Crystal; Symmetry; Method; Calculated energy gap [eV]; expt.
C11H13N3O8; P-1, #2; HSE06; 4.15; -
Ag3NiBr2F6; C2/m, #12; HSE06; 0.70; -
WRu3; P-6m2, #187; HSE06; 0.00; -
MgZrSn; P4/nmm, #129; r2SCAN; 0.00; -
Cs3HgBr5; Pnma, #62; HSE06; 3.62; -
Mg2PtGaO6; R3, #146; r2SCAN; 0.00; -
KTlPtF6; P-31c; HSE06; 4.16; -
LaSbOSe2; P4/nmm, #129; HSE06; 0.15; band gap 1.0 eV (powder, diffuse reflectance)
Ca2Ir5Si4; Fmmm, #69; r2SCAN; 0.00; -
cubic BaZrO3; Pm-3m; GW (G0W0 from r2SCAN); 5.16; band gap 5.3 eV (cubic perovskite)
Rb2LaZn3F12; R-3m, #166; HSE06; 0.00; -
CsAtF2; R-3m; HSE06; 3.24; -